formula & space group & system & experimental value & theory & remark & result \\
\hline
barium cadmium antimonide (BaCdSb2) & I4/mmm, tetragonal & (001) biaxial strain, ε = -1.5% & - & PBEsol & - & mean atomic volume 30.2 A^3/atom \\
NiAl & Pmmn & - & NiAl (Pm-3m): density 5.86 g/cm³ & PBE & - & density ρ 5.634 g/cm^3; mean NN distance 2.466 Å; unit cell dimension a 2.740 Å; unit-cell parameter b 3.615 Å; unit-cell parameter c 5.098 Å; average nearest-neighbor distance at the 10-coordinate Al site 2.605 Å \\
Bi3InSe3Te3 & - & free-standing 2D crystal & - & PBE & doubtful & EA 4.86 eV \\
indium aluminum arsenide (InAl5As6) & Pmm2, orthorhombic & - & - & PBEsol & - & mean atomic volume 23.7 A^3/atom \\
SnSi9 & I-4m2 & - & - & GFN1-xTB (tight binding) & - & mean atomic volume 22.8 A^3/atom \\
intermetallic TiWAl2Ru2 & Imm2, orthorhombic & in the unit cell of TiWAl2Co2 & - & PBE & - & mean NN distance 2.521 Å; average nearest-neighbor distance at the 12-coordinate Ru site 2.629 Å \\
gamma′-Fe3NiN & - & - & - & SCAN & - & density of states at the Fermi energy 0.697 states/eV per atom; spin polarization near the Fermi level -71.57 %; largest on-site spin moment 2.666 μB \\
A7 antimony & - & (0001) biaxial strain, ε = -2% & unstrained Sb (R-3m): volume 29.99 Å³/atom (78 K, diffraction) & PBE+D3 & - & mean atomic volume 30.8 A^3/atom \\
cadmium zinc telluride (CdZnTe2) & P3m1, trigonal & - & - & bond-order (force field) & - & G_Hill 19.15 GPa; Hill Young's modulus EH 50.34 GPa; single-crystal elastic constant C11 67.74 GPa; single-crystal elastic constant C12 37.96 GPa; single-crystal elastic constant C13 28.53 GPa; single-crystal elastic constant C33 82.01 GPa \\
hexagonal cesium magnesium trichloride & P63/mmc, hexagonal & -0.75% uniaxial strain parallel to [0001] & unstrained CsMgCl3 (P63/mmc): band gap 8.5 eV & HSE03 & - & calculated band gap 6.23 eV \\
Sn2GePb & Pmm2, orthorhombic & strained +3.6% in shear between [010] and [001] & - & PBE & - & density of states within about 0.2 eV of the Fermi energy 0.134 states/eV per atom \\
zirconium niobium phosphide (ZrNbP) & Pnma, orthorhombic & (001)-plane biaxial strain: +2.4%, cell clamped out of plane & - & PBEsol & - & mean NN distance 2.626 Å; shortest bond length from Nb to its first coordination sphere 2.558 Å; longest Nb–neighbour distance in the first coordination sphere 2.816 Å \\
copper barium tin selenide (BaCu2SnSe4) & Ama2, orthorhombic & (100) biaxial strain, ε = -0.8% & - & PET-OMAD-S (machine-learned potential) & - & elastic strain energy 0.611 meV per atom; average in-plane stress (tensile positive) -0.475 GPa \\
NbSiC2 & P63mc, hexagonal & - & - & PET-MAD-S 1.6 (machine-learned potential) & - & bulk modulus K 196 GPa \\
barium strontium hafnium oxide (BaSrHf2O6) & P4/mmm, tetragonal & - & - & r2SCAN & - & mean atomic volume 14.3 A^3/atom \\
W4Se5Te3 & Cm & +0.8% biaxial strain in the (100) plane & - & PBE+D3(BJ) & - & unit cell dimension a 27.03 Å; unit-cell parameter b 3.389 Å; unit-cell parameter c 5.847 Å; density ρ 9.573 g/cm^3; mean NN distance 2.587 Å; shortest bond length from W to its first coordination sphere 2.538 Å \\
C3Si2 & R3m, rhombohedral & (0001) biaxial strain, ε = +0.5% & - & PBEsol & - & unit cell dimension a 3.006 Å; unit-cell parameter c 37.48 Å; density ρ 3.132 g/cm^3; mean NN distance 1.737 Å; shortest bond length from C to its first coordination sphere 1.530 Å; longest C–neighbour distance in the first coordination sphere 1.884 Å \\
intermetallic Au2In3Bi & R3m, rhombohedral & - & - & PBEsol & - & calculated band gap 0.00 eV \\
barium titanium tin oxide (Ba3Ti2SnO9) & Cmmm, orthorhombic & - & - & RPBE & - & mean atomic volume 14.0 A^3/atom \\
hafnia (HfO2) & P42/nmc, tetragonal & (001) biaxial strain, ε = +4.5% & unstrained HfO2 (P21/c): volume 11.53 Å³/atom (diffraction) & PBE & - & mean atomic volume 12.2 A^3/atom \\
WGeSi & Cmcm, orthorhombic & - & - & PET-OMAD-S (machine-learned potential) & - & mean atomic volume 14.1 A^3/atom \\
L12 Ni3Fe & Pm-3m, cubic & (110) biaxial strain, ε = +2.4% & unstrained Ni3Fe (Pm-3m): ordered moment 2.75 μB (for Fe, neutron diffraction) & PBEsol & - & density of states within about 0.2 eV of the Fermi energy 0.761 states/eV per atom; Fermi-surface average of vF 3.099 10⁵ m/s; spin polarization near the Fermi level -60.27 %; largest on-site spin moment 2.871 μB; elastic strain energy 15.64 meV per atom; average in-plane stress (tensile positive) 9.730 GPa \\
Sr2TiRuO6 & P4/mmm & - & - & TPSS & - & mean atomic volume 12.2 A^3/atom \\
IrNi3 & R-3m & - & - & PBEsol & - & magnetic moment 0.57 μB/atom \\
barium hexafluorogermanate (BaGeF6) & R-3m, rhombohedral & (0001) biaxial strain, ε = +0.8% & - & HSE06 & - & calculated band gap 7.92 eV \\
vanadium tin sulfide (VSnS4) & P2/m, monoclinic & - & - & LDA & not the ground state & magnetic moment 0.00 μB/atom \\
titania(B) & - & -3% uniaxial strain parallel to [010] & TiO2 (C2/m): a = 12.179, b = 3.741, c = 6.525 Å (powder, diffraction, on the paper's own axes); unstrained TiO2 (TiO2(B), monoclinic, C2/m): density 3.73 g/cm³ & r2SCAN & - & unit cell dimension a 12.39 Å; unit-cell parameter b 3.631 Å; unit-cell parameter c 6.612 Å; density ρ 3.740 g/cm^3; mean NN distance 1.844 Å; shortest bond length from Ti to its first coordination sphere 1.770 Å \\
intermetallic Fe2Co & Fmmm, orthorhombic & (010)-plane biaxial strain: +1.5%, cell clamped out of plane & - & PBEsol & - & density of states within about 0.2 eV of the Fermi energy 0.741 states/eV per atom; Fermi-surface average of vF 3.673 10⁵ m/s; spin polarization near the Fermi level -35.72 %; largest on-site spin moment 2.475 μB; elastic strain energy 7.229 meV per atom; average in-plane stress (tensile positive) 7.183 GPa \\
RuAl2 & I4/mmm & at 8 GPa & - & PBE & - & lowest q = 0 optical phonon frequency ν_opt (minus sign if imaginary) 268.8 cm⁻¹ \\
intermetallic TaCu & Pm-3m, cubic & - & - & PET-OMat-S (machine-learned potential) & - & bulk modulus K 185 GPa \\
indium aluminum arsenide (InAlAs2) & P3m1, trigonal & +3.6% [0001] uniaxial strain, lateral dimensions fixed & - & HSE06@PBE & - & calculated band gap 0.76 eV \\
Ru2NiGe2Si & P3m1, trigonal & - & - & PBEsol & - & density of states within about 0.2 eV of the Fermi energy 0.961 states/eV per atom \\